Calculated properties

Compound, Symmetry, System, Functional, Remark, Result, lab value
triclinic C5H3ClN2O2, "P1, No. 1", external pressure of 2 GPa, r2SCAN+D3(BJ), -, minimum optical phonon frequency ω_min at the Γ point (imaginary modes negative) 71.79 1/cm, -
delta-tungsten carbide, -, +3% equibiaxial strain in (11-20), HSE06 hybrid DFT, -, mean atomic volume 10.8 Å3/atom, unstrained WC (P-6m2): volume 10.32 Å³/atom (diffraction)
cubic Y3SnSb4, "Pm-3m, No. 221", -, r2SCAN+rVV10, doubtful: it includes the strain energy of another functional's geometry, heat of formation -0.99 eV atom⁻¹, -
rhombohedral Zr2InN, "R3m, No. 160", -, HSE06 hybrid DFT, -, DOS within ~0.2 eV of E_F 0.343 states/eV per atom; avg. Fermi velocity v_F 5.069 10⁵ m/s, -
Ta2Nb7, C2/m, -, r2SCAN+SOC, -, DOS within ~0.2 eV of E_F 1.400 states/eV per atom, -
monoclinic SbTeSe, "C2/m, No. 12", -, r2SCAN meta-GGA, -, calculated minimum direct band gap 0.470 eV, -
orthorhombic Cs4AgI3, "Cmmm, No. 65", external pressure of 8 GPa, r2SCAN meta-GGA, -, crystallographic density D_x 5.540 g cm⁻³; nearest-neighbor distance averaged over all atoms 3.389 Å; minimum first-shell coordination distance d_min of Ag 3.307 Å; maximum distance from Ag to its first-shell neighbors 3.416 Å; volume change -34.46 %, -
cubic Laves phase TiCr2, -, -, HSE12, -, mean atomic volume 12.9 Å3/atom, TiCr2 (P63/mmc): volume 14.05 Å³/atom (diffraction)